Bi at the Mo position in trigonal Mo1 S4 W1 (space group P-3m1, No. 164) (1/8 substitution) was studied in r²SCAN (remark: doubtful), where its total magnetic moment per cell equals 0.999 Bohr magnetons. Within PBEsol, the cubic Fe(111) surface (space group Fm-3m, No. 225) (7.9 Å thick film) (remark: doubtful) is found to have an average distance from each atom to its closest neighbor of 2.333 Å, a film thickness measured between the outermost atomic centers of 5.772 Å and a shortest nearest-neighbor distance of 2.333 Å. Within PBEsol, orthorhombic B1 Pd3 (space group Pnma, No. 62) is found to have a volume of 12 A^3/atom. Experimentally, it has a volume of 12.49 Å³/atom (diffraction). Within AM05, Al at the Si position in orthorhombic Nb1 Sc1 Si1 (space group Fmmm, No. 69) (8.33% Al doping) is found to have a density of electronic states g(E) within roughly 0.4 eV on either side of the Fermi level of 0.674 states/eV per atom. the tetragonal O4 Si1 Zr1(110) surface (space group I4_1/amd, No. 141) (7.0 Å thick film) was studied in HSE06@PBE, where its IP equals 9.0 eV. Within PBEsol, a neutral vacancy on the Mo sublattice (11-fold site) in monoclinic Al8 Mo3 (space group C2/m, No. 12) (simulation box of 33 atoms) is found to have a density of electronic states g(E) within roughly 0.4 eV on either side of the Fermi level of 0.288 states/eV per atom. Within WC, LiSr2ReO6 (space group I4/m) (remark: doubtful: it includes the strain energy of another functional's geometry) is found to have an E_form of -2.4 eV atom⁻¹. Within SevenNet-0+D3(BJ) (machine-learned potential), K2NiO2 (space group I4/mmm) is found to have a polycrystalline shear modulus in the Voigt-Reuss-Hill approximation of 13.43 GPa, an isotropic Young's modulus in the Voigt–Reuss–Hill (VRH) scheme of 34.92 GPa, an elastic tensor component C11 of 40.89 GPa, an elastic tensor component C12 of 16.54 GPa, an elastic tensor component C13 of 19.22 GPa and an elastic tensor component C33 of 85.12 GPa. Within PBE, orthorhombic As1 In4 N2 Sb1 (space group Pmm2, No. 25) is found to have a mean N–neighbor distance (4 nearest neighbors) of 2.277 Å. Neutral antisite Ga on the Sb sublattice in CuAu-ordered InGaSb2 (space group P-4m2, No. 115) (pure-element reservoirs, 32-atom supercell) was studied in PBE, where its energy of formation equals 1.1 eV. Within MS2, W substituting for Mo (next to 4 S and 2 Se) in Mo2S3Se (space group P-1) (1 in 8) (remark: doubtful: it includes the strain energy of another functional's geometry) is found to have a ΔE_sub of 0.2 eV. Within AM05, a neutral vacancy on the K sublattice (7-fold site) in orthorhombic F1 K2 O3 P1 (space group Pnma, No. 62) (pure-element reservoirs, 28-atom supercell) is found to have an energy of formation of 5.2 eV. Within r²SCAN, the (010) surface of Ga3PAs2 (space group Imm2) (5.9 Å film) is found to have a surface energy σ of 0.8 J m⁻². monoclinic O7 Sc1 Si2 Y1 (space group C2, No. 5) was studied in PBE, where its B0 equals 143 GPa. trigonal Hf1 Se6 Ti1 Zr1 (space group P3m1, No. 156) was studied in LDA, where its density of electronic states g(E) within roughly 0.4 eV on either side of the Fermi level equals 0.225 states/eV per atom. B19 WIr (space group Pmma, No. 51) was studied in PBE, where its density of electronic states g(E) within roughly 0.2 eV on either side of the Fermi level equals 0.627 states/eV per atom and its average Fermi velocity equals 5.373 10⁵ m/s.